DFT results

We ran PET-OMAD-S (machine-learned potential) on PtZn3 (Pmm2, No. 25) and found that its lowest optical phonon at the zone centre (negative if imaginary) is 97.32 cm⁻¹.
When Si2GeSn (Cm, No. 8) is calculated with r2SCAN meta-GGA, the volume is 25.0 Å³/atom.
When CdHg4S4Se (R3m, No. 160) is calculated with r2SCAN meta-GGA, the lowest optical phonon at the zone centre (negative if imaginary) is 18.01 cm⁻¹.
We ran MACE-MPA-0 (machine-learned potential) on HfPdCuGa (F-43m, No. 216) and found that its volume is 15.8 Å³/atom.
We ran r2SCAN meta-GGA on Li3Tl (Fm-3m) (at 3 GPa) and found that its lowest optical phonon at the zone centre (negative if imaginary) is 212.1 cm⁻¹.
We ran r2SCAN+D4 on Al5PAs2Sb2 (Imm2, No. 44) and found that its calculated band gap is 1.29 eV.
When VPd2Ni (P4/mmm, No. 123) is calculated with r2SCAN meta-GGA (remark: without LO-TO splitting), the top optical phonon is 264 cm-1.
Experiment gives unstrained CdGeP2 (I-42d) a band gap of 1.72 eV. When chalcopyrite CdGeP2 (I-42d, No. 122) (biaxial ε∥ = -3%, (110) plane) is calculated with WC, the calculated smallest direct gap is 0.890 eV.
When Y3Ir2CuAl3 (P-62m, No. 189) (cell parameters taken from Y3Ni2CuAl3) is calculated with GGA-PBEsol, the calculated band gap is 0.00 eV.
We ran GGA-PBEsol on InMoO4F (C2/m) (+1.5% uniaxial strain along [001]) and found that its calculated band gap is 3.85 eV.
We ran DFT-LDA on Hg2Mn3S2Te3 (R3m, No. 160) (cell parameters taken from Hg2Zn3S2Te3) and found that its net moment is 1.47 μB/atom.
When Ca2AgSb (Fm-3m, No. 225) is calculated with PET-MAD-S 1.6 (machine-learned potential), the lowest optical phonon at the zone centre (negative if imaginary) is 65.58 cm⁻¹.
Experiment gives PdTe (kotulskite, nickeline type, P63/mmc) a density of 9.18 g/cm³. We ran r2SCAN+rVV10 on PdTe (R-3m, No. 166) and found that its density is 8.588 g/cm³, its mean distance to the nearest neighbour is 2.612 Å, its lattice constant a is 4.003 Å, its lattice constant c is 19.57 Å and its mean distance from the Pd site to its 6 nearest neighbours is 2.653 Å.
When Sr5Te2S2Se (C2/m, No. 12) is calculated with DFT-LDA (remark: doubtful: it includes the strain energy of another functional's geometry), the energy of formation is -2.02 eV/atom.
We ran HSE12s on LaAgZnSb2 (P3m1, No. 156) and found that its calculated smallest direct gap is 0.460 eV.
We ran r2SCAN+SOC on CaMoAsO6 (P312, No. 149) and found that its largest spin moment on one atom is 0.794 μB and its largest orbital moment on one atom, in size is 0.006 μB.
When Sc4Se5S (Pm, No. 6) is calculated with DFT-LDA (remark: doubtful: it includes the strain energy of another functional's geometry), the energy of formation is -1.74 eV/atom.
When Pt7Sn (Fm-3m) is calculated with GGA-PBEsol, the bulk modulus is 257 GPa.
We ran HISS on Nb2Au (P-1, No. 2) and found that its calculated band gap is 0.00 eV.
When MgCd2Hg2Te5 (R3m, No. 160) (biaxial ε∥ = +1%, (0001) plane) is calculated with HSE06 hybrid DFT, the calculated band gap is 0.80 eV.
When CsLaPbF6 (P3, No. 143) is calculated with GGA-PBEsol, the energy of formation is -3.23 eV/atom.
We ran PET-OMat-S (machine-learned potential) on RbSrAs (P4/nmm, No. 129) and found that its bulk modulus is 17 GPa.
When NbSiC (P4/nmm, No. 129) is calculated with r2SCAN meta-GGA, the calculated band gap is 0.00 eV.
When Ta3Mo3Ge2Si (P-62m) is calculated with GGA-PBEsol, the energy of formation is -0.46 eV/atom.